Task: estimate the DFT (PBEsol) result for Cs5CuSbAs in R3m, rhombohedral.
Answer: average volume per atom 40 Å^3/atom

Q: What does HSE06+D3 give for PbCdBr2I2 in C2/m, monoclinic?
A: The average volume per atom is 37 Å^3/atom.

Q: What does r2SCAN meta-GGA give for copper niobium oxide (CuNb2O6) in P-1, triclinic (remark: not the ground state)?
A: The average volume per atom is 12 Å^3/atom.
Experiment gives CuNb2O6 (Pbcn) a volume of 11.26 Å³/atom (diffraction).

Task: estimate the vdW-DF-cx result for HfZr3Au2 in P4mm.
Answer: average volume per atom 20 Å^3/atom

Q: What does PET-OMAD-S (machine-learned potential) give for tantalum silicide (Ta2Si) in I4/mcm, tetragonal ((110) in-plane biaxial strain of -2.4%)?
A: The average volume per atom is 15 Å^3/atom.

Task: estimate the r2SCAN meta-GGA result for the Nb-Pd-Pt compound NbPdPt in I4mm, tetragonal.
Answer: average volume per atom 16 Å^3/atom

Q: What does r2SCAN meta-GGA give for CdZn5S6 in P-4m2?
A: The average volume per atom is 20 Å^3/atom.

Task: estimate the DFT (PBEsol) result for potassium tantalum niobium oxide (K2TaNb5O16) in P1, triclinic (remark: doubtful: the cell isn't fully relaxed).
Answer: average volume per atom 13 Å^3/atom

Task: estimate the SOGGA result for the Na-Ni compound Na2Ni3 in C2/m, monoclinic.
Answer: average volume per atom 17 Å^3/atom

Task: estimate the HSE06 hybrid DFT result for WRh2Al in P4/mmm.
Answer: average volume per atom 14 Å^3/atom

Task: estimate the GFN1-xTB (tight binding) result for beryllium selenide (BeSe) in P-3m1, trigonal.
Answer: average volume per atom 19 Å^3/atom

Q: What does rev-vdW-DF2 give for platinum rhodium boride (PtRhB2) in I-4m2, tetragonal (under 4.5 GPa pressure)?
A: The average volume per atom is 13 Å^3/atom.

Task: estimate the rev-vdW-DF2 result for the Ba-Sr-Mg compound Ba2SrMg in F-43m, cubic.
Answer: average volume per atom 45 Å^3/atom

Q: What does HSE06 hybrid DFT give for vanadium nitride (V3N) in P6322, hexagonal?
A: The average volume per atom is 11 Å^3/atom.

Task: estimate the WC result for InGaPSb in Pmm2 (+1% biaxial strain in the (100) plane).
Answer: average volume per atom 28 Å^3/atom

Task: estimate the DFT (PBEsol) result for gallium aluminum phosphide (GaAl2P3) in P3m1, trigonal (under 8 GPa pressure).
Answer: average volume per atom 19 Å^3/atom

Q: What does r2SCAN+SOC give for YTi3 in Cmcm?
A: The average volume per atom is 20 Å^3/atom.

Q: What does SevenNet-l3i5 (machine-learned potential) give for Nb6C2ON3 in Cm, monoclinic ((001) in-plane biaxial strain of +2.4%)?
A: The average volume per atom is 12 Å^3/atom.

Q: What does DFT (PBEsol) give for wurtzite CdS in P63mc (at 6 GPa)?
A: The average volume per atom is 23 Å^3/atom.
Measurements on CdS (P63mc) at ambient pressure find a volume of 25.12 Å³/atom (diffraction).

Q: What does r2SCAN meta-GGA give for GeSe2O6 in P21/c, monoclinic ((100) in-plane biaxial strain of +0.5%)?
A: The average volume per atom is 14 Å^3/atom.

Q: What does MACE-MPA-0 (machine-learned potential) give for TaCu2Al in P4mm?
A: The average volume per atom is 14 Å^3/atom.

Q: What does r2SCAN+SOC give for tantalum vanadium carbide (TaV2C2) in R-3m, rhombohedral?
A: The average volume per atom is 11 Å^3/atom.

Task: estimate the HSE06 hybrid DFT result for YScCO in P63mc, hexagonal.
Answer: average volume per atom 15 Å^3/atom

Q: What does r2SCAN meta-GGA give for gallium aluminum nitride (GaAl4N5) in Imm2, orthorhombic (+0.5% axial strain in the [100] direction)?
A: The average volume per atom is 11 Å^3/atom.

Q: What does r2SCAN meta-GGA give for the La-Sc-Ni-Ga compound LaScNi2Ga2 in P-3m1, trigonal?
A: The average volume per atom is 18 Å^3/atom.

Q: What does r2SCAN meta-GGA give for the Re-Ir compound ReIr5 in Cmmm, orthorhombic ((001) in-plane biaxial strain of +3%)?
A: The average volume per atom is 15 Å^3/atom.

Task: estimate the HSE06 hybrid DFT result for tungsten hafnium niobium oxide (WHfNbO6) in P1, triclinic (remark: doubtful).
Answer: average volume per atom 22 Å^3/atom

Q: What does LAK give for CaPtCuGe2 in I-4m2?
A: The average volume per atom is 19 Å^3/atom.

Q: What does PET-MAD-S 1.6 (machine-learned potential) give for the Ta-Nb-V-Al compound TaNb3V4Al4 in Pmm2, orthorhombic ((001) in-plane biaxial strain of +0.5%)?
A: The average volume per atom is 16 Å^3/atom.

Task: estimate the PET-OMat-S (machine-learned potential) result for the Hf-Nb-Zn compound HfNbZn6 in P4/mmm, tetragonal.
Answer: average volume per atom 16 Å^3/atom

Q: What does r2SCAN meta-GGA give for cotunnite-type MgH2?
A: The average volume per atom is 8 Å^3/atom.
Experimentally, MgH2 (P42/mnm) has a volume of 10.27 Å³/atom (diffraction).

Task: estimate the DFT-LDA result for CuBS2 in P21.
Answer: average volume per atom 15 Å^3/atom